| Crystal | Space group | Case | Theory | Result | measured |
|---|---|---|---|---|---|
| VNbCP | No. 164 | - | DFT-r2SCAN | net magnetization 0.00 μ_B/atom | - |
| AuNa3Te | No. 129 | - | DFT-r2SCAN | computed band gap 0.18 eV | - |
| Ir3La2Ca3O12 | No. 189 | - | DFT-PBE | mass density 7.41 g/cm^3; cohesive energy (E_coh) 5.80 eV/atom; DOS at the Fermi level 0.28 per eV per atom | - |
| goethite (FeO2H) | No. 62 | - | DFT-HSE06 | E_g (HSE06) 3.36 eV | - |
| InCuPt2 | No. 123 | - | DFT-r2SCAN | net magnetization 0.00 μ_B/atom | - |
| CoFeF7 | Imma | - | DFT-r2SCAN | mass density 3.37 g/cm^3; signed distance to the hull of all other phases (positive above) 12 meV atom⁻¹; cohesive energy (E_coh) 3.88 eV/atom | - |
| ZrNI | No. 129 | - | r²SCAN+D3 | formation energy per atom -1.59 eV/atom | - |
| RhNi2CaO6 | No. 5 | - | DFT-r2SCAN | computed band gap 0.50 eV | - |
| ordered FeI0.5Br1.5 | No. 1 | - | PBE+U | V/N 32.9 Å3/atom | - |
| ordered Na0.25Li0.75N | No. 65 | - | DFT-r2SCAN | mass density 1.92 g/cm^3; signed distance to the hull of all other phases (positive above) 30 meV atom⁻¹; cohesive energy (E_coh) 3.40 eV/atom; DOS at the Fermi level 0.20 per eV per atom | - |
| IrO2H | No. 58 | - | DFT-HSE06 | computed band gap 3.10 eV | - |
| HfK2F6 | No. 189 | - | DFT-r2SCAN | formation energy per atom -3.69 eV/atom | - |
| GdCs5O3Te | No. 8 | - | DFT-PBE | formation energy per atom -1.56 eV/atom | - |
| FeTi5Sb2 | No. 140 | - | DFT-r2SCAN | V/N 17.4 Å3/atom | volume 17.76 Å³/atom (diffraction) |
| LaLu(BO3)2 | P21/m | - | DFT-PBE | mass density 5.96 g/cm^3; signed distance to the hull of all other phases (positive above) 51 meV atom⁻¹; cohesive energy (E_coh) 6.98 eV/atom | - |
| δ-V2AgO5 | - | - | DFT-r2SCAN | computed band gap 0.61 eV | - |
| K2ZrP2 | Ibam | - | DFT-PBE | formation energy per atom -0.72 eV/atom | - |
| Li2CsAsS4 | No. 121 | - | r²SCAN+rVV10 | formation energy per atom -0.96 eV/atom | - |
| CrInBr3 | No. 14 | - | r²SCAN+rVV10 | computed band gap 1.05 eV | - |
| MgPbBr4 | No. 13 | - | DFT-HSE06 | computed band gap 3.87 eV | - |
| Re2KP2 | No. 139 | - | DFT-r2SCAN | V/N 20.6 Å3/atom | - |
| Cd2Na2O3 | No. 216 | - | r²SCAN+U | computed direct band gap 0.22 eV | - |
| Li3Mn2P3O12 | No. 9 | - | r²SCAN+U | maximum magnetic moment on an individual atom 3.36 μ_B; spontaneous magnetization 0.43 T; min(E_non-FM) − E_FM 2 meV per magnetic atom | - |
| CrO3 | No. 62 | - | r²SCAN+rVV10 | mass density 3.45 g/cm^3; signed distance to the hull of all other phases (positive above) 76 meV atom⁻¹; cohesive energy (E_coh) 4.70 eV/atom | CrO3 (Ama2): density 2.8 g/cm³, cohesive energy 1733.6 kJ/mol, or 4.4919 eV per atom (298 K) |
| YLuF6 | No. 2 | ion: F, by: vacancy | the learned potential PET-MAD (on structures that it relaxed and DFT didn't) | vacancy-mediated F migration barrier (MLIP) 0.39 eV; 3D percolation barrier for fluorine vacancy hopping, computed with a machine-learning force field (MLFF) 0.58 eV | - |
| CsI3 | No. 166 | - | r²SCAN+rVV10 | net magnetization 0.00 μ_B/atom | - |
| FeOCl | No. 59 | - | r²SCAN+U+rVV10 | net magnetization 0.00 μ_B/atom | - |
| Cd3(AsO4)2 | C2 | - | DFT-r2SCAN | mass density 5.55 g/cm^3; signed distance to the hull of all other phases (positive above) 28 meV atom⁻¹; cohesive energy (E_coh) 3.84 eV/atom | - |
| MnO | No. 194 | - | r²SCAN+U, averaged at 300 K | ⟨m_h*⟩ 1.78 mₑ | - |
| MoTaO4 | No. 2 | - | DFT-r2SCAN | maximum magnetic moment on an individual atom 1.13 μ_B; spontaneous magnetization 0.00 T; min(E_non-FM) − E_FM -127 meV per magnetic atom | - |
| FeCdO3 | No. 148 | - | DFT-HSE06 | maximum magnetic moment on an individual atom 3.88 μ_B; spontaneous magnetization 0.00 T | - |
| CuCs4Cl5 | No. 38 | - | r²SCAN+rVV10 | formation energy per atom -1.98 eV/atom | - |